Simulation summary

| Formula | Symmetry | Case | Method | Remark | Result | observed |
|---|---|---|---|---|---|---|
| FeI$_{6}$Pb$_{2}$ | Fm$\bar{3}$m, #225 | - | PET-MAD-S 1.6 (machine-learned potential) | - | average volume per atom 34.0 Å³ per atom | - |
| OPb | Pmn2$_{1}$, #31 | - | optB86b-vdW | - | ΔH$_{f}$ -1.23 eV atom⁻¹ | OPb (phase not stated): formation enthalpy -52.1 kcal/mol (298 K) |
| MnO$_{4}$PTl | P2$_{1}$/c, #14 | - | PBE+U | - | largest atomic spin magnetic moment 4.620 μ_B | - |
| Nb3W2Mo2 | Fmm2 | +0.75% biaxial strain in the (001) plane | LAK | - | density of states N(E) averaged over approximately E$_{F}$ ± 0.2 eV 0.658 states/eV per atom | - |
| GeSn$_{2}$Te$_{3}$ | P$\bar{3}$m1, #164 | - | GGA-PBE | doubtful: the gap is so narrow that the bands may be crossed or inverted | calculated E$_{gap}$ 0.11 eV | - |
| Ge$_{3}$O$_{8}$Sn | R$\bar{3}$, #148 | - | HSE06@PBE | - | calculated E$_{gap}$ 2.73 eV | - |
| Cd6SeTe5 | Cm | - | PBE+D3 | - | harmonic mean of the directional hole effective masses 0.149 m_e | - |
| zinc-blende BaS | - | - | HSE | - | calculated E$_{gap}$ 3.62 eV | BaS (rock salt, Fm-3m): band gap 3.78 eV (indirect) |
| NiSnTm | Pnma, #62 | - | GGA-PBE | - | cell parameter a 7.029 Å; unit-cell edge length b 4.425 Å; c-axis length 7.648 Å | a = 7, b = 4.414, c = 7.621 Å (X-ray powder diffraction, on the paper's own axes) |
| Sn3S4Se2 | P3m1 | - | LAK | - | electron effective mass 0.37 m_e | - |
| LiMn$_{2}$NaS$_{4}$ | Pm, #6 | - | GGA-PBE | - | density of states N(E) averaged over approximately E$_{F}$ ± 0.2 eV 0.548 states/eV per atom; spin polarisation near the Fermi level 100 % | - |
| MoTe2 | - | sheet | LDA (VWN) | doubtful | density of states N(E) averaged over approximately E$_{F}$ ± 0.2 eV 0.201 states/eV per atom | - |
| GeSc2Se2Te2 | I-4m2 | - | r²SCAN | - | harmonic mean of the directional hole effective masses 0.407 m_e | - |
| CuNbO$_{3}$ | R3c, #161 | - | GGA-PBE | - | average volume per atom 11.4 Å³ per atom | CuNbO3 (C2/m): volume 13.54 Å³/atom (diffraction) |
| Sc5NiN6 | P-3m1 | - | DFT-LDA | - | net spin moment 0.08 μB/atom | - |
| cubic CdS | F$\bar{4}$3m, #216 | (001) biaxial strain, ε = -3% | GGA-PBEsol | - | strain energy per atom 7.496 meV atom⁻¹; average in-plane stress (σ$_{xx}$ + σ$_{yy}$)/2 (tensile > 0) -1.584 GPa | - |
| fluorite-type NiSi$_{2}$ | - | - | PW91 | - | average volume per atom 13.5 Å³ per atom | volume 13.17 Å³/atom (diffraction) |
| CuPt-ordered InGaAs2 | R3m | +1.5% uniaxial strain along [0001] | SevenNet-0+D3(BJ) (machine-learned potential) | - | average volume per atom 25.9 Å³ per atom | - |
| B2 CoFe | Pm-3m | - | r2SCAN+rVV10 | doubtful: the cells may differ in a second way, such as a distortion that only some of them made, so their differences needn't come from the stated change | net spin moment 2.41 μB/atom | saturation moment per atom 2.5 μB (ordered CsCl type, 298 K, atomically ordered, approximate value) |
| NbSbTe$_{4}$ | P$\bar{6}$m2, #187 | - | rVV10 | - | density of states N(E) averaged over approximately E$_{F}$ ± 0.2 eV 0.878 states/eV per atom | - |
| Al$_{2}$As$_{4}$Ga$_{4}$PSb | C2, #5 | (001) biaxial strain, ε = -1% | DFT-LDA | - | electron effective mass 0.05 m_e | - |
| HoRu2Ge2 | #139 | - | r²SCAN | - | average volume per atom 17.8 Å³ per atom | - |
| Te | Pm$\bar{3}$m, #221 | (001) biaxial strain, ε = +2% | rSCAN | - | average volume per atom 33.3 Å³ per atom | unstrained Te (P3121): volume 34.00 Å³/atom (diffraction) |
| Br$_{2}$ClIn$_{3}$ | P$\bar{6}$m2, #187 | - | GGA-PBE | - | ΔH$_{f}$ -0.76 eV atom⁻¹ | - |